DFT results

Calculations on BaLiBSe3 [C2/m] (at 6 GPa) with DD-RSH-CAM yield a calculated smallest direct gap of 2.492 eV.

Calculations on Mg₃VO₄ [Cmmm] with r2SCAN-L (remark: not the ground state) yield a highest spin moment of any atom of 2.598 μ_B.

With PET-MAD-S 1.6+D3(BJ) (machine-learned potential), we obtain for TlClBr2 [P1] an atomic volume of 31.1 Å3/atom.

With PBEsol, we obtain for zircon-type LuVO₄ [I4₁/amd] (+2.4% strain applied along the [001] axis) a calculated bandgap of 2.86 eV. As measured, unstrained LuVO4 (I41/amd) has a band gap of 3.79 eV (normal-incidence reflectance maximum).